Simulation summary

Within GW (G₀W₀@LDA), LiNbO3 [Pm-3m] is found to have a calculated E_gap of 2.8 eV. Measurements on LiNbO3 (trigonal, R3c) find a band gap of 4.0 eV.
HfVO4 [P21] was studied in DFT-PBEsol, where its density equals 8.219 g cm⁻³, its mean nearest-neighbour (NN) spacing equals 1.938 angstrom, its unit cell dimension a equals 4.813 angstrom, its lattice parameter b equals 4.888 angstrom, its lattice parameter c equals 5.040 angstrom and its lattice angle β of the conventional cell equals 90.69 deg.
Within DFT-PBEsol, RhPtAl2 [C2/m] is found to have a density of states within about 0.2 eV of the Fermi energy of 0.570 states/eV per atom, a ⟨v_F⟩ of 5.209 10⁵ m/s, a Hill-averaged shear modulus G_H of 69.29 GPa, a modulus of elasticity (Hill average) of 185.1 GPa, a Poisson's ratio (Hill) of 0.336 and a polycrystalline longitudinal sound velocity of 5.224 km/s.
Within DFT-PBE, Li2ClF [P4/mmm] (+1.5% uniaxial strain along [100]) is found to have a V/N of 13 A^3/atom.
Within PET-OMAD-S (machine-learned potential), SnGeO4 [I-4m2] (-1.2% [001] uniaxial strain) is found to have an E_strained − E_unstrained of 0.805 meV per atom and a uniaxial stress (+ tensile, − compressive) of -1.755 GPa.
Y2Sc2InN5 [R3m] (-0.75% [0001] uniaxial strain) was studied in RPBE, where its electron effective mass m* equals 0.35 m_0.
Within DFT-PBEsol, orthorhombic PtSi [Pnma] (-2.4% biaxial strain in the (001) plane) is found to have a density of states within about 0.2 eV of the Fermi energy of 0.252 states/eV per atom, an E_strained − E_unstrained of 16.26 meV per atom and a direction-averaged in-plane stress σ_ip (positive for tension) of -7.280 GPa.
Within DFT-PBEsol, Pb2YTaF12 [C222] is found to have a ΔH_f of -3.1 eV atom⁻¹.
CrMoN2 [P3m1] was studied in SevenNet-0 (machine-learned potential), where its C44 equals 33.87 GPa, its Poisson's ratio (Hill) equals 0.401, its polycrystalline longitudinal sound velocity equals 7.283 km/s, its transverse acoustic velocity v_T in polycrystalline form equals 2.958 km/s and its elastic Debye temperature θ_D equals 467.1 K.
Within DFT-PBEsol, Hf3TaTi2N6 [C2/m] is found to have a ΔH_f of -1.8 eV atom⁻¹.
wurtzite BAs [P63mc] was studied in revPBE+D3, where its calculated lowest direct bandgap equals 2.175 eV. In experiments on BAs (zinc blende, F-43m), the smallest direct gap is 4.12 eV (300 K, spectroscopic ellipsometry).
Within PET-OMat-S (machine-learned potential), Hf5SiN8 [R-3m] is found to have a ΔH_f of -1.4 eV atom⁻¹.
Within Stillinger-Weber (force field), a 2D form of W2Mo2S5Se3 (+2.4% in-plane uniaxial strain perpendicular to the shortest lattice vector) is found to have an E_strained − E_unstrained of 5.579 meV per atom and a 2D uniaxial stress σ (positive in tension) of 2.503 N/m.
Ir2CoAl [P3m1] was studied in PET-OMat-S (machine-learned potential), where its ΔH_f equals -0.2 eV atom⁻¹.
Pr2CuO4 [I4/mmm] was studied in DFT (LDA), where its V/N equals 12 A^3/atom. Measurements on it find a volume of 13.69 Å³/atom (diffraction).
Ga4PAs3 [R3m] (-4.5% uniaxial strain along [0001]) was studied in PW91, where its direction-averaged hole mass m_h (harmonic mean) equals 0.169 m_0.
Within PET-OMat-S (machine-learned potential), WCrB8 [C2/m] is found to have a ΔH_f of -0.2 eV atom⁻¹.
Within LDA (VWN), SiSn [I-4m2] is found to have a density of states within about 0.2 eV of the Fermi energy of 0.424 states/eV per atom and a ⟨v_F⟩ of 12.14 10⁵ m/s.
α-Zr was studied in PET-MAD-S 1.6 (machine-learned potential), where its V/N equals 24 A^3/atom. In the lab, it shows a volume of 23.28 Å³/atom (diffraction).
Mn2NiCuSb2 [R3m] was studied in DFT-PBE, where its density equals 7.277 g cm⁻³, its mean nearest-neighbour (NN) spacing equals 2.570 angstrom, its unit cell dimension a equals 4.248 angstrom, its lattice parameter c equals 20.83 angstrom and its average nearest-neighbor distance at the 8-coordinate Ni site equals 2.576 angstrom.
Within DFT-PBEsol, LaYAl2O6 [P4/mmm] is found to have a calculated E_gap of 3.0 eV.
A 2D form of Sb2Ge3O9 was studied in DFT (r2SCAN), where its E_vac − E_CBM equals 2.0 eV.
TiReSe3Te [P3m1] (at a pressure of 6 GPa) was studied in r2SCAN+D3(BJ), where its unit cell dimension a equals 3.411 angstrom, its lattice parameter c equals 12.15 angstrom, its density equals 8.122 g cm⁻³, its mean nearest-neighbour (NN) spacing equals 2.535 angstrom and its average nearest-neighbor distance at the 6-coordinate Ti site equals 2.607 angstrom.
Au3Ag2 [P-3m1] was studied in DFT-PBEsol, where its V/N equals 19 A^3/atom.
Within DFT (r2SCAN), K2AuScCl6 [Fm-3m] is found to have a V/N of 28 A^3/atom.
Within DFT (LDA), MgAl3B8 [Pmmm] (remark: doubtful) is found to have a density of states within about 0.4 eV of the Fermi energy of 0.104 states/eV per atom.
Within vdW-DF-C09, Ni2CN [P4/mmm] is found to have a compression modulus of 292 GPa.
ZrTaSiGe [Pmm2] was studied in PET-OMAD-S (machine-learned potential), where its compression modulus equals 139 GPa.
Within DFT-PBE, CoPtCu2 [P2/m] is found to have a density of states within about 0.2 eV of the Fermi energy of 0.959 states/eV per atom, a ⟨v_F⟩ of 2.837 10⁵ m/s, a spin polarisation of the electronic states near the Fermi level of -56.60 %, a maximum local spin moment of 1.706 μ_B, a directionally averaged bare plasma frequency of 5.534 eV and a product of resistivity and electron mean free path, averaged over directions of 8.467 10⁻¹⁶ Ω m².
Within PET-OMat-S (machine-learned potential), RuCo2Si6 [P-3m1] (remark: without LO-TO splitting) is found to have a maximum zone-center phonon frequency (no LO-TO splitting) of 356 cm⁻¹.
Mg5ZnSe6 [Cmmm] was studied in DFT-PBEsol, where its compression modulus equals 68 GPa.
Al2AsSb [P3m1] was studied in LDA (VWN) (remark: doubtful: the gap is so narrow that the bands may be inverted), where its direction-averaged hole mass m_h (harmonic mean) equals 0.199 m_0.